First-principles data

Compound, Space group, System, experimental value, Functional, Remark, Result
Cs8O5N9SeF, P1, -, -, r²SCAN+rVV10, -, net spin moment 0.00 μB/atom
GaCo8, I4/mmm, -, -, r²SCAN, -, net spin moment 1.55 μB/atom
ScNiF7, P2_1, -, -, r²SCAN, -, ΔH_f -2.78 eV per atom
FeO, I-4m2, -, -, a test of r²SCAN+U's magnetic order (no splitting calculated), not an altermagnet, HSE06-calculated average altermagnetic (AM) splitting of opposite-spin bands 0.000 eV
BiGaO3, Cmcm, -, -, r²SCAN, -, density 9.09 g/cm³; formation energy ΔE_cp relative to the most competing phases 122 meV per atom; cohesive energy 4.31 eV per atom
RbOCN, Pbcm, -, -, HSE06, -, computed min. direct gap 6.28 eV
BaAu2S2, I41/amd, -, band gap = 2.49 eV, HSE06, -, computed min. direct gap 2.56 eV
CrY2C2, Pnma, -, -, r²SCAN, the magnetic order is undecided, net spin moment 0.00 μB/atom
BeSi2Sb2, P1, -, -, r²SCAN+rVV10, -, average volume per atom 23.4 Å3/atom
Ti2ZrCu4O8, P2/m, (010) surface plane, -, r²SCAN, -, E_surf 0.68 J/m2
WS4, P1, -, -, r²SCAN+rVV10, -, density 4.43 g/cm³; formation energy ΔE_cp relative to the most competing phases 27 meV per atom; cohesive energy 4.66 eV per atom
MoCa, P4/nmm, -, -, r²SCAN, -, density 3.91 g/cm³; formation energy ΔE_cp relative to the most competing phases 331 meV per atom; cohesive energy 3.53 eV per atom; N(E_F) 0.65 per eV per atom
β-ZnP2, -, -, "band gap = 1.6 eV (beta, monoclinic, exciton optical spectroscopy)", LAK, -, computed E_g 1.24 eV
PmP2O6Br, P-1, -, -, r²SCAN+rVV10, -, average volume per atom 16.2 Å3/atom
GaBiCaO4, P2_1/c, NSP calculation, -, r²SCAN+U, -, density 5.96 g/cm³
Ba4SiP4, P42/nmc, -, -, LAK, -, ΔH_f -1.12 eV per atom